| Formula | Space group | Case | Theory | Result | lab value |
|---|---|---|---|---|---|
| TiRuO4 | I41md | - | PBEsol | bulk elastic modulus 255 GPa | - |
| In<sub>5</sub>AlP<sub>6</sub> | P-4m2, tetragonal | O<sub>P</sub> (site 2 of 3), 1 in 12 | PBE | lattice parameter a 4.120 Å; unit cell dimension c 17.41 Å; ⟨d<sub>NN</sub>⟩ (dopant site, 4-fold coordination) 2.315 Å; relative change in mean atomic volume -2.998 % | - |
| rock salt ZrN | - | (001) facet, 15.9 Å film | PET-OMAD-S (machine-learned potential) | γ<sub>surf</sub> 1.43 J m-2 | - |
| Co<sub>2</sub>PBr | P-6m2, hexagonal | (11-20) facet, 4.9 Å film | PET-OMat-S (machine-learned potential) | γ<sub>surf</sub> 0.52 J m-2 | - |
| MnP-type PtGe | - | (100) facet, 11.4 Å film | LDA | vacuum work function 5.06 eV | - |
| InAl2N3 | Cm | - | PBEsol | calculated maximum bandgap in the neighbourhood of the Fermi energy 2.011 eV; calculated E<sub>LUMO</sub> − E<sub>HOMO</sub> 2.011 eV | - |
| beta-Sn | I4<sub>1</sub>/amd, tetragonal | - | PBEsol | ρ<sub>0λ</sub> along c 9.220 10⁻¹⁶ Ω m² | - |
| Ni<sub>3</sub>Zn<sub>3</sub>Ge<sub>2</sub> | Pmm2, orthorhombic | Si<sub>Ge</sub> (site 1 of 2), 12.5% Si | LDA | electronic density of states near the Fermi level (within about 0.4 eV) 0.414 states/eV per atom | - |
| Sr2TiTaO6 | P4/mmm | Bi substituting for Sr, 12.5% Bi | PBEsol | electronic density of states near the Fermi level (within about 0.4 eV) 0.252 states/eV per atom | - |
| Zr<sub>5</sub>Al<sub>2</sub>C<sub>3</sub> | R-3m, rhombohedral | Ta<sub>Zr</sub> (site 1 of 3), 6.67% Ta | PBEsol | lattice parameter a 3.288 Å; unit cell dimension c 51.22 Å; ⟨d<sub>NN</sub>⟩ (dopant site, 6-fold coordination) 2.296 Å; relative change in mean atomic volume -1.213 % | - |
| rock salt LiCl | Fm-3m, cubic | (001) facet, 10.2 Å film | LDA | calculated electronic band gap 5.87 eV | bulk LiCl (Fm-3m): band gap = 9.4 eV |
| Ir<sub>2</sub>NbVO<sub>8</sub> | Pmmm, orthorhombic | Cl<sub>O</sub> (next to 1 Ir and 2 Nb), 1 in 16 | LDA | electronic density of states near the Fermi level (within about 0.4 eV) 0.446 states/eV per atom; spin polarization near the Fermi level 23.49 %; net magnetic moment of the simulation cell (spin only) 1.231 μB; highest spin moment of any atom 0.749 μB | - |